Calculations on Mn on the Cu site in HfPt₆Cu in #123 (1 of 4 replaced) with r2SCAN meta-GGA yield a lattice constant a of 3.952 Å, a length of lattice vector c of 7.849 Å, a doped-site bond distance d_avg, averaged over the 12 nearest neighbours of 2.778 Å and a ΔV_atom/V_atom of 0.470 %.

With DFT (PBEsol), we obtain for Cu on the Co site in melilite Sr₂CoGe₂O₇ (1 of 4 replaced) a lattice constant a of 8.141 Å, a length of lattice vector c of 5.307 Å, a doped-site bond distance d_avg, averaged over the 4 nearest neighbours of 2.010 Å and a ΔV_atom/V_atom of 0.251 %.

With r2SCAN meta-GGA, we obtain for Sc on the Zr site (6-fold site) in Zr₄C₃P in #194 (1 of 24 replaced) a lattice constant a of 3.403 Å, a length of lattice vector c of 23.02 Å, a doped-site bond distance d_avg, averaged over the 6 nearest neighbours of 2.414 Å and a ΔV_atom/V_atom of 0.010 %.

With r2SCAN meta-GGA, we obtain for SrAg2Zn in R3m a lattice constant a of 4.581 Å, a length of lattice vector c of 16.09 Å, a density of 6.281 g cm⁻³, a mean NN distance of 2.822 Å and a minimum atomic pair distance r_min of 2.653 Å.

Calculations on SrNi₂Ga₉ in #191 with r2SCAN meta-GGA yield a lattice constant a of 7.875 Å and a length of lattice vector c of 3.918 Å.

With DFT (PBEsol), we obtain for Co on the Al site (next to 8 Al and 4 Mn) in Mn₅Al₈ in #160 (1 of 16 replaced) (remark: doubtful) a lattice constant a of 12.38 Å, a length of lattice vector c of 7.627 Å, a doped-site bond distance d_avg, averaged over the 12 nearest neighbours of 2.563 Å and a ΔV_atom/V_atom of -1.307 %.

Calculations on Zr₃NbN₃ in #63 with r2SCAN meta-GGA yield a lattice constant a of 8.807 Å, a cell parameter along the b axis of 9.122 Å, a length of lattice vector c of 4.632 Å, a density of 7.293 g cm⁻³, a mean NN distance of 2.197 Å and a minimum atomic pair distance r_min of 2.135 Å.

With HSE06 hybrid DFT, we obtain for ZrSnO₄ in #119 a lattice constant a of 3.958 Å, a length of lattice vector c of 10.70 Å, a density of 5.429 g cm⁻³, a mean NN distance of 2.053 Å and a minimum atomic pair distance r_min of 2.044 Å.

Calculations on Ga on the Al site in Pd₃Al in #127 (1 of 8 replaced) with r2SCAN meta-GGA yield a lattice constant a of 5.367 Å, a length of lattice vector c of 4.055 Å, a doped-site bond distance d_avg, averaged over the 8 nearest neighbours of 2.606 Å and a ΔV_atom/V_atom of 0.186 %.

Calculations on S on the Se site (site 2 of 2) in PtSeTe in #12 (1 of 12 replaced) with r²SCAN+D3(BJ) yield a lattice constant a of 12.54 Å, a cell parameter along the b axis of 3.881 Å, a length of lattice vector c of 12.45 Å, a doped-site bond distance d_avg, averaged over the 3 nearest neighbours of 2.442 Å and a ΔV_atom/V_atom of -0.067 %.

Calculations on Na on the Mn site (next to 4 Co and 4 Mn) in Mn₂CoAl in #216 (1 of 16 replaced) with r2SCAN meta-GGA yield a lattice constant a of 5.924 Å, a doped-site bond distance d_avg, averaged over the 8 nearest neighbours of 2.605 Å and a ΔV_atom/V_atom of 0.874 %.

Calculations on Cu₃Ga₃Se₂Te₄ in #9 with r2SCAN meta-GGA yield a lattice constant a of 20.36 Å, a cell parameter along the b axis of 8.340 Å and a length of lattice vector c of 7.185 Å.

Calculations on S on the F site in SrY₂F₈ in #123 (1 of 24 replaced) with HSE06 hybrid DFT yield a lattice constant a of 5.405 Å, a length of lattice vector c of 6.018 Å, a doped-site bond distance d_avg, averaged over the 8 nearest neighbours of 2.914 Å and a ΔV_atom/V_atom of 2.722 %.

With r2SCAN meta-GGA, we obtain for SrMg2Cu2Sn2 in R-3m a lattice constant a of 4.527 Å, a length of lattice vector c of 26.66 Å, a density of 5.273 g cm⁻³, a mean NN distance of 2.801 Å and a minimum atomic pair distance r_min of 2.642 Å.

With DFT (PBEsol), we obtain for Sn substituting for Ir in IrAl3 in P63/mmc (5.56% Sn) a lattice constant a of 4.294 Å, a length of lattice vector c of 7.736 Å, a doped-site bond distance d_avg, averaged over the 11 nearest neighbours of 2.868 Å and a ΔV_atom/V_atom of 1.221 %.

With r2SCAN meta-GGA, we obtain for Ni₄AlGe in #26 a lattice constant a of 3.762 Å, a cell parameter along the b axis of 7.287 Å and a length of lattice vector c of 4.959 Å.

With r2SCAN meta-GGA, we obtain for Al substituting for Ga in H3GaNF3 in C2 (1 in 6) (remark: doubtful: the cells may differ in a second way, such as a distortion that only some of them made, so their differences needn't come from the stated change) a lattice constant a of 5.332 Å, a cell parameter along the b axis of 9.880 Å, a length of lattice vector c of 5.321 Å and a ΔV_atom/V_atom of -2.481 %.

With r2SCAN meta-GGA, we obtain for Rh₄CuAl₅ in #123 a lattice constant a of 2.964 Å, a length of lattice vector c of 14.97 Å, a density of 7.701 g cm⁻³, a mean NN distance of 2.573 Å and a minimum atomic pair distance r_min of 2.566 Å.

Experiment gives Zr2N2S (P-3m1) a = 3.605, c = 6.412 Å (diffraction). Calculations on Zr2N2S in P-3m1 with HSE06 hybrid DFT yield a lattice constant a of 3.604 Å, a length of lattice vector c of 6.411 Å, a density of 5.585 g cm⁻³, a mean NN distance of 2.266 Å and a minimum atomic pair distance r_min of 2.128 Å.

With r²SCAN+D3(BJ), we obtain for Bi5SbSe2Te7 in P1 a lattice constant a of 4.311 Å, a cell parameter along the b axis of 11.42 Å and a length of lattice vector c of 11.50 Å.

Calculations on Hf₂VSi₂Ge in #65 with DFT (PBEsol) yield a lattice constant a of 3.766 Å, a cell parameter along the b axis of 4.540 Å, a length of lattice vector c of 11.12 Å, a density of 9.373 g cm⁻³, a mean NN distance of 2.595 Å and a mean bond length at the Hf site for 12-fold coordination of 2.898 Å.

With r2SCAN meta-GGA, we obtain for Pb substituting for Mn in L12 MnNi3 in Pm-3m (1 in 8) a lattice constant a of 3.578 Å, a doped-site bond distance d_avg, averaged over the 12 nearest neighbours of 2.608 Å and a ΔV_atom/V_atom of 2.503 %.

Calculations on Ga substituting for Pb (site 1 of 3) in Pb3Sn2Se4Te in Cm (1 in 9) with r2SCAN meta-GGA (remark: doubtful: the cells may differ in a second way, such as a distortion that only some of them made, so their differences needn't come from the stated change) yield a lattice constant a of 7.665 Å, a cell parameter along the b axis of 4.326 Å, a length of lattice vector c of 17.90 Å, a doped-site bond distance d_avg, averaged over the 6 nearest neighbours of 3.030 Å and a ΔV_atom/V_atom of -0.644 %.

Calculations on Fe on the Co site (6-fold site) in Zr₄Co₇Ge₆ in #229 (1 of 14 replaced) with r2SCAN meta-GGA yield a lattice constant a of 7.821 Å, a doped-site bond distance d_avg, averaged over the 6 nearest neighbours of 2.499 Å and a ΔV_atom/V_atom of -0.165 %.

Calculations on Bi on the Ge site (site 1 of 5) in Sn₃Si₃CGe₅ in #8 (1 of 15 replaced) with r2SCAN meta-GGA yield a lattice constant a of 13.26 Å, a cell parameter along the b axis of 4.041 Å, a length of lattice vector c of 11.37 Å, a doped-site bond distance d_avg, averaged over the 4 nearest neighbours of 2.770 Å and a ΔV_atom/V_atom of 2.064 %.

Calculations on ThAsS in #129 with r2SCAN meta-GGA yield a lattice constant a of 4.036 Å and a length of lattice vector c of 8.332 Å.

With r²SCAN+D3(BJ), we obtain for N on the S site (site 2 of 7) in Hf₂Nb₂S₇Te in #8 (1 of 14 replaced) a lattice constant a of 25.08 Å, a cell parameter along the b axis of 3.508 Å, a length of lattice vector c of 6.094 Å, a doped-site bond distance d_avg, averaged over the 3 nearest neighbours of 2.039 Å and a ΔV_atom/V_atom of -0.608 %.

As measured, NaAuSe2 (P21/c) has a = 6.991, c = 6.724 Å (single crystal, 296 K, single-crystal X-ray diffraction, on the paper's own axes). Calculations on NaAuSe₂ in #14 with r2SCAN meta-GGA yield a lattice constant a of 7.007 Å, a cell parameter along the b axis of 8.466 Å and a length of lattice vector c of 6.780 Å.

With r2SCAN meta-GGA, we obtain for MoSi2 in Pnma a lattice constant a of 6.049 Å, a cell parameter along the b axis of 3.334 Å and a length of lattice vector c of 8.376 Å.

With DFT (PBEsol), we obtain for Mg₂PdNi in #123 a lattice constant a of 4.186 Å and a length of lattice vector c of 3.336 Å.

With r2SCAN meta-GGA, we obtain for ZrTi₄Co in #123 a lattice constant a of 2.986 Å, a length of lattice vector c of 11.34 Å, a density of 5.612 g cm⁻³, a mean NN distance of 2.732 Å and a minimum atomic pair distance r_min of 2.589 Å.

Calculations on Al on the Pb site in Zr₅Pb₃Sb in #193 (1 of 12 replaced) with r2SCAN meta-GGA yield a lattice constant a of 8.883 Å, a length of lattice vector c of 6.045 Å, a doped-site bond distance d_avg, averaged over the 9 nearest neighbours of 3.036 Å and a ΔV_atom/V_atom of -0.684 %.